{"formula": "Ga2NP", "sg": "R3m, rhombohedral", "case": "(11-20) facet, 7.0 Å thick layer", "xc": "MS2", "electron affinity (EA) [eV]": 4.2}
{"formula": "Ag2GaSn", "sg": "P-6m2", "case": "(11-20) surface, 9.7 Å film", "xc": "DFT (r2SCAN)", "remark": "doubtful: it includes the strain energy of another functional's geometry", "γ_surf [J/m²]": 0.3}
{"formula": "Sr2TiRuO6", "sg": "P4/mmm, tetragonal", "case": "barium on the strontium site (BaSr), on 1 of 8 sublattice sites", "xc": "DFT (LDA)", "ΔE_sub [eV]": 0.1}
{"formula": "InS", "sg": "Pnnm, orthorhombic", "case": "lead on the indium site (PbIn), doped with 12.5% lead", "xc": "DFT (r2SCAN)", "lattice parameter along the a axis [Å]": 4.300, "cell parameter along the b axis [Å]": 11.19, "unit cell dimension c [Å]": 4.005, "average distance from the dopant site to its 4 nearest neighbors [Å]": 2.854, "relative change in volume per atom [%]": -3.037}
{"formula": "SnSb2Se2Te2", "sg": "R3m, rhombohedral", "case": "isolated sheet, 1-layer-thick film", "xc": "DFT (LDA)", "enthalpy of formation [eV per atom]": -0.2}
{"formula": "TiNiGe2", "sg": "Pmn21, orthorhombic", "case": "(100) facet, 7.7 Å thick layer", "xc": "DFT-PBEsol", "γ_surf [J/m²]": 1.3}
{"formula": "TaVO5", "sg": "P21/m, monoclinic", "case": "isolated sheet, 1-layer-thick film", "xc": "PBE+D3(BJ)", "calculated energy band gap [eV]": 1.9}
{"formula": "C15b ZrCu5", "xc": "DFT-PBEsol", "lattice parameter along the a axis [Å]": 6.798, "observed": "a = 6.87 Å"}
{"formula": "SrSi2", "sg": "I41/amd, tetragonal", "case": "(110) facet, 6.1 Å thick layer", "xc": "vdW-DF-cx", "remark": "doubtful: it includes the strain energy of another functional's geometry", "γ_surf [J/m²]": 0.9}
{"formula": "VNbO4", "sg": "I-4m2", "case": "(100) surface, 7.8 Å film", "xc": "DFT-PBE", "γ_surf [J/m²]": 0.6}
{"formula": "NbMo2", "sg": "Fmmm, orthorhombic", "case": "(100) facet, 4.8 Å thick layer", "xc": "DFT-PBEsol", "remark": "doubtful: it includes the strain energy of another functional's geometry", "γ_surf [J/m²]": 3.3}
{"formula": "Pd3Ni3GeSi2", "sg": "P3", "case": "Zn substituting for Si (next to 3 Ni and 6 Pd), 1 in 6", "xc": "DFT-PBE", "ΔE_sub [eV]": 1.0}